When monoclinic InSe is calculated with PET-OMat-S+D3(BJ) (machine-learned potential), the bulk modulus is 26 GPa. Experiment gives it a bulk modulus of 44 GPa (equation-of-state fit).

When Ba2Hf3O9Pb (space group P4/mmm, No. 123) (+1.5% biaxial strain parallel to (110)) is calculated with HSE06@PBE, the computed smallest direct gap is 4.682 eV.

When rock-salt GeS (space group Fm-3m) is calculated with r2SCAN+rVV10, the volume is 19.3 Å³/atom. When GeS (Pnma) is measured, the volume is 20.48 Å³/atom (diffraction).

When wurtzite AlP is calculated with SCAN, the volume is 20.4 Å³/atom.

When BiLiO3 (space group R-3c, No. 167) ((0001) plane strained biaxially by +2%, remaining dimensions unchanged) is calculated with PBE, the computed band gap is 0.45 eV. Experimentally, unstrained BiLiO3 (Pccn) has a band gap of 1.63 eV.

We ran rVV10 on SnTe8W (space group P422, No. 89) (in the TiWTe8 lattice) and found that its density of states within about 0.2 eV of the Fermi level is 0.734 states/eV per atom.

When CsCl-type NbRu is calculated with PW91, the density of states within about 0.2 eV of the Fermi level is 1.458 states/eV per atom and the mean Fermi velocity is 3.428 10⁵ m/s.

We ran PBEsol on Ag3Cu5O4 (space group Cm) (-0.8% uniaxial strain along [001]) and found that its lattice constant a is 6.310 Å, its lattice constant b is 5.995 Å, its lattice constant c is 9.097 Å, its density is 6.921 g/cm³, its mean distance to the nearest neighbour is 1.885 Å and its shortest distance from O to its first shell of neighbours is 1.801 Å.

We ran MACE-MPA-0 (machine-learned potential) on CN4Zr5 (space group C2/m, No. 12) ((100) plane strained biaxially by +3%, remaining dimensions unchanged) and found that its energy relative to the unstrained cell is 37.40 meV/atom and its mean in-plane stress, positive in tension is 14.78 GPa.

We ran PET-OMat-S (machine-learned potential) on CuK5Se3 (space group P-62m, No. 189) (-1.5% biaxial strain parallel to (0001)) and found that its volume is 35.4 Å³/atom.

We ran r2SCAN on inverse perovskite InLa3N and found that its density of states within about 0.2 eV of the Fermi level is 0.426 states/eV per atom.

When TaNb2AsO10 (space group Amm2) is calculated with PET-OMat-S+D3(BJ) (machine-learned potential) (remark: without LO-TO splitting), the highest zone-center phonon is 974 cm-1.

We ran PBE+D3(BJ) on 1T-HfS2 (space group P-3m1) and found that its computed smallest direct gap is 1.797 eV.

We ran PBE+U on CaCdFe4O8 (space group R3m, No. 160) and found that its largest spin moment on one atom is 4.099 μB.

We ran rev-vdW-DF2 on ordered W0.5Mo0.5Se2 (space group P-6m2, No. 187) (-1% biaxial strain parallel to (0001)) and found that its hole mass (harmonic mean over directions) is 1.029 m_e, its energy relative to the unstrained cell is 2.973 meV/atom and its mean in-plane stress, positive in tension is -2.262 GPa.

When ReW3 (space group P2/m, No. 10) (-1% biaxial strain parallel to (001)) is calculated with PET-MAD-S 1.6 (machine-learned potential), the volume is 15.4 Å³/atom.